crystal & space group & case & functional & remark & result & experimental value \\
\hline
GaAl3O6 & Pm & +1.6% biaxial strain in the (001) plane & PET-OMAD-S (machine-learned potential) & - & volume 9.7 Å³ per atom & - \\
BePbF$_{4}$ & #62 & - & rev-vdW-DF2 & - & longest distance from Pb to its first shell of neighbours 2.457 Å & - \\
Cd$_{2}$CuO$_{3}$ & #71 & biaxially strained by -0.5% in the (100) plane & PBEsol & - & volume 11.9 Å³ per atom & - \\
BaZrNi$_{10}$ & #191 & biaxially strained by +1% in the (0001) plane & CHGNet 0.3.0 (machine-learned potential) & - & energy relative to the unstrained cell 1.984 meV/atom; mean in-plane stress, positive in tension 2.414 GPa & - \\
Bi$_{3}$SbTe$_{6}$ & - & atomically thin sheet, biaxially strained in plane by +1% & PBEsol & - & energy relative to the unstrained cell 1.389 meV/atom; mean in-plane stress, positive in tension 0.693 N/m & - \\
Ta$_{2}$W$_{2}$CN$_{3}$ & #44 & uniaxial [100] strain of +2.4% & r2SCAN & - & density of states within about 0.2 eV of the Fermi level 0.236 states/eV per atom; energy relative to the unstrained cell 11.22 meV/atom; uniaxial stress, positive in tension 14.08 GPa & - \\
ZnCl2 & R-3m & - & rVV10 & - & density 3.487 g/cm³; mean distance to the nearest neighbour 2.498 Å; lattice constant a 3.602 Å; lattice constant c 17.32 Å; mean distance from the Zn site to its 6 nearest neighbours 2.498 Å & ZnCl2 (phase not stated): density 2.9 g/cm³ (298 K) \\
hexagonal ZnSe & - & - & PBE & - & density 5.073 g/cm³; mean distance to the nearest neighbour 2.483 Å; lattice constant a 4.050 Å; lattice constant c 6.652 Å; mean distance from the Se site to its 4 nearest neighbours 2.485 Å & density 5.26 g/cm³ (wurtzite, 300 K), a = 3.996, c = 6.55 Å (wurtzite) \\
tetragonal PbTiO3 & P4mm & - & PBE & doubtful: it relaxed to a cell whose proportions differ from the given one's by over 8% & theoretical smallest direct gap 2.782 eV & - \\
BaAg$_{2}$O$_{2}$ & #141 & biaxially strained by -0.5% in the (110) plane & PBEsol & doubtful: the differences between the cells may be largely numerical noise or rounding & hole mass (harmonic mean over directions) 0.557 m_e & - \\
GePbCSn & #156 & - & AM05 & - & density of states within about 0.2 eV of the Fermi level 0.498 states/eV per atom; mean Fermi velocity 6.776 10⁵ m/s & - \\
Ti$_{3}$Nb$_{3}$Al$_{2}$C$_{4}$ & #164 & biaxially strained by -1% in the (0001) plane & rSCAN & - & volume 13.0 Å³ per atom & - \\
Zn$_{3}$S$_{2}$Se & #156 & at a pressure of 1.5 GPa & PBEsol & - & mean electron mass 0.15 electron masses & - \\
Cs3Na2Br5 & I4/mmm & - & PBE0 & - & theoretical smallest direct gap 5.465 eV & - \\
beta-ZnP$_{2}$O$_{6}$ & - & biaxially strained by +2% in the (001) plane & PBEsol & - & lattice constant a 7.834 Å; lattice constant b 7.817 Å; lattice constant c 16.27 Å; density 2.979 g/cm³; mean distance to the nearest neighbour 1.566 Å; shortest distance from O to its first shell of neighbours 1.491 Å & ZnP2O6 (Cc): a = 7.635, b = 7.608, c = 16.335 Å (single crystal, 293 K, single-crystal X-ray diffraction, on the paper's own axes); unstrained ZnP2O6 (amorphous): density 2.88 g/cm³ (melt-quenched glass) \\
Ni & - & uniaxial [110] strain of -0.75% & PBEsol & - & volume 10.4 Å³ per atom & unstrained Ni (Fm-3m): volume 10.94 Å³/atom (diffraction) \\
CuCrOS & Pm & - & PBEsol & - & energy of formation -0.83 eV per atom & - \\
HfPtCl$_{6}$ & #149 & at a pressure of 3 GPa & PBE+D3(BJ) & - & density of states within about 0.2 eV of the Fermi level 0.823 states/eV per atom & - \\
MnCoTe$_{2}$ & #51 & - & SevenNet-l3i5 (machine-learned potential) & - & bulk modulus 130 GPa & - \\
BiSb & #13 & - & PBEsol & - & volume 32.4 Å³ per atom & - \\
AgSbS$_{2}$ & #160 & - & PBEsol & - & hole mass (harmonic mean over directions) 0.272 m_e & - \\
TaIrO$_{4}$ & #14 & - & r2SCAN+D3(BJ)-ATM & - & energy of formation -1.96 eV per atom & - \\
TiNbSi$_{4}$ & #38 & uniaxial [001] strain of -1.5% & PBEsol & - & longest distance from Ti to its first shell of neighbours 2.748 Å; mean transverse strain 0.313 % & - \\
Ga$_{2}$AlAs$_{3}$ & #156 & +2.4% equibiaxial strain in (0001), other strain components zero & GFN1-xTB (tight binding) & - & energy relative to the unstrained cell 11.02 meV/atom; mean in-plane stress, positive in tension 2.968 GPa & - \\